First-principles data

Q: What does GGA-PBE give for arsenic at the phosphorus position in In2PN in P-4m2 (1 in 8)?
A: The a is 3.903 Å, the unit-cell parameter c is 5.510 Å, the avg. dopant–NN distance (4 neighbors) is 2.583 Å and the relative change in mean atomic volume is 0.719 %.

Q: What does r²SCAN give for antimony at the silicon position (site 5 of 6) in HfZrTi2Si8 in Cm (1 in 16)?
A: The DOS within ~0.4 eV of E_F is 0.317 states/eV per atom.

Q: What does mBJ give for In6P4AsSb in Cm?
A: The calculated widest gap in the density of states around E_F is 0.479 eV and the calculated HOMO-LUMO gap is 0.479 eV.

Task: estimate the RPBE result for the (10-10) surface of wurtzite GaN in P63mc (5.5 Å film).
Answer: electron affinity χ 3.57 eV
In the lab, it shows an electron affinity of 4.06 eV ((10-10) face, scanning tunnelling spectroscopy in vacuum).

Q: What does optB86b-vdW give for the rutile SnO2 (001) surface (8.1 Å film) (remark: doubtful: it includes the strain energy of another functional's geometry)?
A: The γ_surf is 2.24 J/m^2.

Task: estimate the WC result for the MoSi2-type Zr2Pd (100) surface (8.3 Å film).
Answer: calculated band-gap energy 0.00 eV

Task: estimate the PET-OMAD-S (machine-learned potential) result for Pt2In3Sn in R3m.
Answer: bulk modulus B_0 99 GPa

Q: What does PBE+rVV10L give for an isolated sheet of 2H beta-GaSe (2 layers)?
A: The electron affinity χ is 4.04 eV.
Experimentally, GaSe (phase not stated) has an electron affinity of 3.35 eV.

Task: estimate the vdW-DF-cx result for WMoIrCo4Cu in Pm.
Answer: DOS within ~0.4 eV of E_F 0.910 states/eV per atom

Q: What does r²SCAN+rVV10 give for a sheet of CrOCl?
A: The electron affinity χ is 4.78 eV.

Q: What does PET-OMat-S (machine-learned potential) give for the Pt2In3Al (010) surface in Cmmm (12.5 Å film)?
A: The γ_surf is 0.91 J/m^2.

Task: estimate the GGA-PBEsol result for TiNbRu4Al2 in R-3m.
Answer: C33 385.8 GPa, C44 109.8 GPa, Voigt-Reuss-Hill Poisson ratio ν_VRH 0.300, longitudinal wave velocity of the polycrystalline aggregate 6.584 km/s, isotropic aggregate V_S 3.519 km/s and elastic-constant Debye temperature T_D 485.4 K

Q: What does optB88-vdW give for an isolated sheet of CdGeBr6 (remark: doubtful)?
A: The m_h* (harmonic average over directions) is 1.526 m0.

Task: estimate the HSEsol result for the HfTiO4 (010) surface in P21/m (3.6 Å film).
Answer: calculated band-gap energy 5.38 eV
Experiment gives HfTiO4 (orthorhombic, Pbcn) an optical gap of 3.42 eV (film, annealed, indirect allowed transition, XPS Hf:Ti 0.38:0.62, optical absorption).

Q: What does PW91 give for FeCl2 in P42/mnm (remark: not the ground state)?
A: The DOS within ~0.2 eV of E_F is 1.211 states/eV per atom, the spin polarization near the Fermi level is -100 % and the maximum local spin moment is 3.521 Bohr magnetons.
In experiments on FeCl2 (R-3m), the ordered moment is 4.2 μB (for Fe, 4.2 K).

Q: What does GGA-PBEsol give for the (101) surface of RuNiSi4 in P4/mmm (12.7 Å film)?
A: The WF is 5.04 eV.

Task: estimate the GGA-PBEsol result for the wurtzite ZnSe (11-20) surface in P63mc (4.0 Å film).
Answer: electron affinity χ 3.26 eV
As measured, ZnSe (F-43m) has an electron affinity of 4.09 eV (approximate value).

Task: estimate the revPBE result for the (11-20) surface of Cd3S2Se in P3m1 (8.5 Å film) (remark: doubtful: it includes the strain energy of another functional's geometry).
Answer: γ_surf 0.24 J/m^2

Task: estimate the GGA-PBEsol result for In2Ga2AsP3 in Fmm2.
Answer: maximum zone-centre vibrational frequency of the computational cell 348.1 cm⁻¹ and E_mix (ref. InGaAs2 and InGaP2, both P-4m2) 3.526 meV per atom

Q: What does HSE06@PBE give for Pb2Bi2Te5 in Cm?
A: The calculated band-gap energy is 0.36 eV.

Q: What does GGA-PBEsol give for Zr3Ge3N8 in R-3m?
A: The C13 is 135.5 GPa, the C33 is 371.7 GPa and the C44 is 63.11 GPa.

Q: What does r²SCAN give for Nb2TiVSe8 in C2/m?
A: The total magnetic moment per atom is 0.22 μB/atom.

Q: What does GGA-PBEsol give for the ReSi (001) surface in P213 (9.5 Å film)?
A: The calculated band-gap energy is 0.00 eV.
When bulk ReSi (FeSi type, P213) is measured, the band gap is 0 eV (a metal, no gap).

Q: What does RPBE give for the RhPb2 (101) surface in I4/mcm (4.4 Å film)?
A: The DOS within ~0.2 eV of E_F is 0.808 states/eV per atom.